DFT results

PET-OMat-S (machine-learned potential) predicts that low-pressure magnesium boronitride has an average volume per atom of 12.7 Å3/atom. In the lab, it shows a volume of 12.46 Å³/atom (diffraction). DFT-HSE06 gives BBe₂F₂O₃Rb [R32, No. 155] an average volume per atom of 12.8 Å3/atom. As measured, it has a volume of 12.53 Å³/atom (293 K, diffraction). BEEF-vdW gives MgZnZr [P4/nmm, No. 129] an average volume per atom of 20.0 Å3/atom. DFT-r2SCAN predicts that LiNbO3-type ZnGeO3 [R3c] (-2% uniaxial strain along [11-20]) has an average volume per atom of 9.4 Å3/atom. MACE-MPA-0 (machine-learned potential) predicts that lithium zinc orthophosphate [I4̄, No. 82] has an average volume per atom of 12.5 Å3/atom. Measurements on LiZnPO4 (Cc) find a volume of 12.02 Å³/atom (diffraction). DFT-PBEsol predicts that Hg₂Se₃TeZn₂ [Cm, No. 8] (-2.4% isotropic strain within the (001) plane) has an average volume per atom of 26.3 Å3/atom. PET-MAD-S 1.6+D3(BJ) (machine-learned potential) predicts that GaInSSe [Pm, No. 6] has an average volume per atom of 25.3 Å3/atom. DFT-PBEsol predicts that CdSc₂Sn₂Zn [Amm2, No. 38] has an average volume per atom of 20.6 Å3/atom. HISS predicts that Ga4Al3N7 [R3m] has an average volume per atom of 8.7 Å3/atom. MS-B86bl gives VAl [P21/m] an average volume per atom of 14.3 Å3/atom. DFT-HSE06 gives Si3C [P-3m1] an average volume per atom of 14.6 Å3/atom. PET-OMat-S (machine-learned potential) predicts that NbW2Mo9 [Immm] (+0.75% biaxial strain in the (010) plane) has an average volume per atom of 16.2 Å3/atom. MACE-MPA-0+D3(BJ) (machine-learned potential) predicts that InGa3AsBi3 [Amm2] has an average volume per atom of 30.7 Å3/atom. vdW-DF-cx gives Cu₂MoTi₃ [P3̄m1, No. 164] an average volume per atom of 14.5 Å3/atom. BLYP gives CuSSb [Pnma, No. 62] an average volume per atom of 25.1 Å3/atom. DFT-HSE06 predicts that BRh₆Zr₂ [Fm3̄m, No. 225] has an average volume per atom of 14.1 Å3/atom.